At the r2SCAN+SOC level, Zn substituting for In (site 2 of 5) in Sr2MgIn7 [P-4m2] (1 in 28) shows a DOS within ~0.4 eV of EF of 0.264 states/eV per atom.
In experiments on undoped KCdCO3F (P-6m2), the optical gap is 5.11 eV (powder, diffuse reflectance). According to HSE06, V_{F} (q = 0) in KCdCO3F [P-6c2, No. 188] (cell size N_atoms = 42) has a calculated widest DOS gap near the Fermi level EF of 3.039 eV, a calculated energy gap between occupied and unoccupied states of 0.970 eV, a net spin magnetic moment per cell of 1 μ_B and a max. atomic spin moment ms of 0.058 μ_B.
According to HSE06, CrAs2 [Pnn2, No. 34] has a calculated energy gap between occupied and unoccupied states of 0.124 eV and a max. atomic spin moment ms of 2.741 μ_B.
According to r2SCAN+rVV10, Nb2PtNi [P4/mmm] has a DOS within ~0.4 eV of EF of 0.687 states/eV per atom.